| compound | space group | case | method | remark | result | experiment |
|---|---|---|---|---|---|---|
| Ba3ZrTi2O9 | P4mm | +2.4% uniaxial strain along [100] | rigid-ion Morse (force field) | doubtful | elastic strain energy 4.997 meV per atom; uniaxial stress σ (positive in tension) 4.756 GPa | - |
| monoclinic zirconium titanium nitride Zr2TiN3 | P21/m | ε_biax = +1% in the (010) plane | PBEsol | - | density of electronic states g(E) within roughly 0.4 eV on either side of the Fermi level 0.367 states/eV per atom; elastic strain energy 3.484 meV per atom; ⟨σ∥⟩ (tension positive) 5.069 GPa | - |
| hexagonal ZrSiC2 | P63mc | - | r2SCAN | - | computed direct gap Eg,dir 0.998 eV | - |
| molybdenum tungsten sulfide MoWS4 | - | nanosheet | GFN1-xTB (tight binding) | - | CBM effective mass 0.49 m₀ | - |
| rock-salt ZnO | Fm-3m | - | r²SCAN+D3(BJ)-ATM | - | atomic volume 9.6 A^3/atom | ZnO (P63mc): volume = 11.90 Å³/atom (293 K, diffraction) |
| tetragonal hafnium titanium oxide HfTiO4 | I-4m2 | ε_biax = +1.5% in the (110) plane | LDA | - | CBM effective mass 0.75 m₀ | - |
| wurtzite MgTe | - | ε_biax = +3% in the (10-10) plane | PBEsol | - | lowest optical phonon frequency at Γ (imaginary shown as negative) 37.81 cm⁻¹; ⟨ε∞⟩ 5.604 | - |
| trigonal scandium aluminum nitride ScAlN2 | P3m1 | cell parameters taken from GaAlN2 | PBE | - | mean NN distance 1.886 angstrom; average distance from the Sc site to its 4 nearest neighbors 1.995 angstrom | - |
| 1T-SnSSe | - | - | optB88-vdW | - | shear modulus (VRH average) 19.14 GPa; E_VRH 48.38 GPa; stiffness matrix element C11 102.6 GPa; stiffness matrix element C12 29.07 GPa; stiffness matrix element C13 17.76 GPa | - |
| Ga2TeSe | R3m | - | PET-OMat-S+D3(BJ) (machine-learned potential) | - | bulk modulus 29 GPa | - |
| rhombohedral lanthanum bismuth aluminum oxide La2BiAlO6 | R-3 | - | PBE | - | hole effective mass mh* harmonically averaged over directions 2.034 m₀ | - |
| 2H-WSe2 | - | ε_biax = -1% in the (0001) plane | r²SCAN0 | - | computed energy gap 2.13 eV | unstrained WSe2 (layered bulk crystal, P63/mmc): band gap = 1.32 eV (scanning tunnelling spectroscopy) |